DFT results

O₉YZr₄ [#1] was studied in r2SCAN, where its formation energy per atom equals -3.64 eV per atom.
EuHfF7 [P21] was studied in HSE06, where its calculated band gap equals 5.21 eV.
Within PBEsol, Gd₆NiTe₂ [#189] is found to have a formation energy per atom of -0.76 eV per atom.
FePt₂Ti [#123] was studied in r2SCAN, where its density equals 14.28 g/cc, its E_hull (compound itself excluded from the hull) equals 14 meV/atom, its crystal binding energy relative to isolated atoms equals 5.94 eV per atom and its DOS at EF equals 0.37 per eV per atom.
Cd₂OTe [#122] was studied in r2SCAN+rVV10, where its relative energy of the α-NaFeO₂-type phase equals 211 meV/atom.
Os₂Si₃(112) surface [#116] was studied in r2SCAN, where its IP equals 4.74 eV.
Within HSE06 fit to orders, Monte Carlo, Fe₂O₅Sr₂ [#69] (remark: classical, and 636 K with the quantum factor) is found to have an antiferromagnetic ordering temperature T_N by HSE06 total-energy mapping of 454 K. Experimentally, Fe2O5Sr2 (brownmillerite, Ima2) has a Néel temperature of 700 K (approximate).
BNi₂(321) surface [#140] (nonmagnetic calculation) was studied in r2SCAN, where its specific surface energy equals 2.55 J m⁻².
DyFe₆GaGe₅ [#187] was studied in r2SCAN, where its density equals 8.32 g/cc, its E_hull (compound itself excluded from the hull) equals -15 meV/atom and its DOS at EF equals 0.34 per eV per atom.
InAsS3 [Cmc21] was studied in rev-vdW-DF2, where its average volume per atom equals 21.9 Å³/atom.
La₃Te₄ [#220] was studied in r2SCAN, where its incompressibility equals 54 GPa. Experimentally, it has a bulk modulus of 50 GPa (experimental value quoted in Table 1).
Within r2SCAN, Ni₂Y₄Zn₃ [#10] is found to have a formation energy per atom of -0.38 eV per atom.
CMo [#216] was studied in r2SCAN, where its largest local moment equals 0.29 μ_B, its μ_0M_s equals 0.00 T, its magnitude of the spin polarisation P at the Fermi energy equals 0.00 % and its energetic preference for ferromagnetism over the lowest-lying alternative ordering equals -10 meV per magnetic atom.
Within HSE06, rhombohedral BiFeO₃ [#161] is found to have a calculated Eg^dir of 3.48 eV.
The (10-12) surface of Sc2Fe3Al [P63/mmc] was studied in r2SCAN, where its specific surface energy equals 1.85 J m⁻².
Within G₀W₀@HSE06, CaGa2SnN4 [I-42m] is found to have a lowest direct QP gap from one-shot GW starting from HSE06 of 2.63 eV and a smallest vertical gap relative to the band gap Eg, both from HSE06-based G₀W₀ of 0.00 eV.
Within r2SCAN+rVV10, Na₆Zn(SO₄)₄·2H₂O [#2] is found to have a total magnetic moment per atom of 0.00 μB/atom.
ordered Cd₀.₅Zn₀.₅Se [#115] was studied in AFQMC on cohesion (with the RPA's size correction), where its AFQMC cohesive energy equals 2.71 eV per atom and its relative correlation contribution to the cohesive energy equals 39.5 %.
Within r2SCAN, AsPRu [#10] is found to have a formation energy per atom of -0.53 eV per atom.
Within r2SCAN+rVV10, ilmenite-type CuO₃V [#148] is found to have an incompressibility of 178 GPa.
zinc blende MgS (compare: structure) was studied in BEEF-vdW, where its formation energy calculated with the BEEF-vdW functional equals -1.494 eV per atom, its Bayesian error estimate for the energy of formation (BEEF-vdW) equals 0.220 eV per atom, its BEEF-vdW error estimate for the energy above the trial's reported lower-lying structure equals 53 meV/atom and its percentage of ensemble members favoring it over the trial's reported lower-energy structure equals 56 %. Measurements on MgS (Fm-3m) find a formation enthalpy of -347 kJ/mol (298 K).
Mg₂NiSc₂ [#139] was studied in derived from VASP (r2SCAN) and from the RPA on formation and cohesion (on r2SCAN's orbitals), where its ΔEf(RPA) − ΔEf(DFT) equals -0.006 eV per atom.
Within r2SCAN, SbSc₂Sn [#63] is found to have a formation energy per atom of -0.89 eV per atom.
Within r2SCAN+rVV10, AsLiMg [#129] is found to have a density of 2.92 g/cc, an E_hull (compound itself excluded from the hull) of 132 meV/atom and a crystal binding energy relative to isolated atoms of 2.92 eV per atom.